Q: What does DFT-PBE give for CoAg (space group R-3m)?
A: The net spin moment is 0.86 μB/atom.

Task: estimate the DFT-PBEsol result for CuAl2-type CrSb2.
Answer: net spin moment 0.63 μB/atom
As measured, it has a saturation moment per atom of 0.4 μB (saturation moment).

Task: estimate the DFT-PBE result for the (100) surface of Fe3Co2Ni (space group Cmmm) (7.6 Å film).
Answer: net spin moment 2.10 μB/atom

Task: estimate the DFT-PBE result for the (101) facet of Fe2B (space group #140) (8.0 Å film).
Answer: net spin moment 1.36 μB/atom